DFT results

compound; space group; case; observed; method; remark; result
RuCo2MnNi4; P-4m2; -; -; PET-OMat-S (machine-learned potential); -; "elastic constant C44 123.5 GPa; Poisson's ratio (Hill average) 0.287; longitudinal speed of sound in a polycrystal 5.513 km/s; transverse speed of sound in a polycrystal 3.012 km/s; elastic Debye temperature 442.9 K"
InGaPAs; Cm; -0.75% uniaxial strain along [010]; -; PET-OMAD-S (machine-learned potential); -; "energy relative to the unstrained cell 0.383 meV/atom; uniaxial stress, positive in tension -0.675 GPa"
ZrWN; P3m1; on the lattice of ZrWC; -; PW91; -; "density of states within about 0.2 eV of the Fermi level 0.410 states/eV per atom; mean Fermi velocity 5.538 10⁵ m/s"
HgCd2SeTe2; Imm2; -; -; PBEsol; -; calculated band gap 0.00 eV
CaCl2-type CaBr2; -; +0.5% uniaxial strain along [010]; -; PBE; -; calculated band gap 4.58 eV
As2Sb2Se3Te3; Cm; at 4.5 GPa; -; PBE+D3(BJ); -; "lattice constant a 18.41 Å; lattice constant b 3.946 Å; lattice constant c 6.832 Å; density 6.831 g/cm³; mean distance to the nearest neighbour 2.752 Å; mean distance from the As site to its 6 nearest neighbours 2.815 Å"
In2ClBr; Amm2; -; -; PET-OMat-S (machine-learned potential); without LO-TO splitting; highest zone-center phonon 111 cm⁻¹
Mg2SnS3; Immm; -; -; r2SCAN; -; formation energy -1.18 eV per atom
Sc2S3; C2/m; -0.5% uniaxial strain along [010]; -; PBE; -; "energy relative to the unstrained cell 0.196 meV/atom; uniaxial stress, positive in tension -0.492 GPa"
rock-salt MgS; -; +5.4% shear strain between [001] and [110]; -; r2SCAN; -; calculated band gap 3.14 eV
Zn4SSe2Te; Pmm2; -; -; Stillinger-Weber (force field); -; "shear modulus (Hill average) 32.60 GPa; Young's modulus (Hill average) 86.18 GPa"
K2Te; Fm-3m; -; -; HSE06; -; calculated smallest direct gap 3.244 eV
tetradymite-type Sb2SeTe2; R-3m; +0.75% uniaxial strain along [11-20]; unstrained Sb2SeTe2 (rhombohedral tetradymite-type, R-3m): highest zone-centre phonon 168 cm⁻¹ (300 K, polarised micro-Raman); SevenNet-0+D3(BJ) (machine-learned potential); without LO-TO splitting; highest zone-center phonon 176 cm⁻¹
V2NiP3; C2/m; -; -; PBE; -; volume 13.2 Å³ per atom
Ta; Im-3m; -; bulk modulus 200 GPa (298 K, isothermal); PBEsol; -; bulk modulus 209 GPa
Ga4N3Sb; P3m1; at 0.5 GPa; -; r2SCAN+rVV10; -; volume 15.1 Å³ per atom
SrAl3Ga; Cmme; -; -; PBE; -; formation energy -0.27 eV per atom
W3GeSn5; Fmm2; -; -; PBE; -; volume 19.3 Å³ per atom
HfSiC2; P3m1; -; -; LDA; -; electron effective mass 0.77 electron masses
VTiCN; R3m; -; -; PBEsol; -; formation energy -1.20 eV per atom
Ni3Fe; R-3m; -1% biaxial strain in the (0001) plane; unstrained Ni3Fe (Pm-3m): volume 11.14 Å³/atom (diffraction); SevenNet-0 (machine-learned potential); -; volume 10.8 Å³ per atom
RhPd; P4/mmm; -; -; rVV10; -; calculated band gap 0.00 eV
HgCuTa2O6; R32; -; -; PBEsol; -; volume 11.8 Å³ per atom
Mo2S3Se; P3m1; +1.2% uniaxial strain along [11-20]; Mo2S3Se (alloy, P63/mmc): optical gap 1.79 eV (1 layer, photoluminescence); GLLB-SC; -; calculated band gap 1.02 eV
W2Mo2SeSTe6; Pm; -; -; LDA; -; volume 23.1 Å³ per atom
SnBi2Sb2Te7; P3m1; +0.8% biaxial strain in the (0001) plane; -; rev-vdW-DF2; -; strain normal to the (0001) plane -0.889 %
MgAl2HfO6; P-3m1; -; -; MACE-MPA-0 (machine-learned potential); without LO-TO splitting; highest zone-center phonon 876 cm⁻¹
LaHfNO2; I2_12_12_1; -; -; SevenNet-l3i5 (machine-learned potential); -; energy relative to the Pmma structure -122.8 meV/atom
Sr2PbSnO6; P4/mmm; -; -; LDA; -; volume 13.9 Å³ per atom
tetragonal BaTiO3; -; -3.6% biaxial strain in the (001) plane; unstrained BaTiO3 (P4mm): highest zone-centre phonon 519 cm⁻¹ (polycrystal, Raman); PBE; without LO-TO splitting; highest zone-center phonon 684 cm⁻¹
cubic BaZrO3; Pm-3m; at 12 GPa; BaZrO3 (cubic perovskite, Pm-3m) at ambient pressure: smallest direct gap 4.86 eV (UV-visible transmittance); PBE0@PBE; -; calculated smallest direct gap 6.032 eV
TiS2; P-3m1; -; -; GFN1-xTB (tight binding); doubtful: it relaxed to a cell whose proportions differ from the given one's by over 8%; "density of states within about 0.2 eV of the Fermi level 0.361 states/eV per atom; mean Fermi velocity 1.001 10⁵ m/s"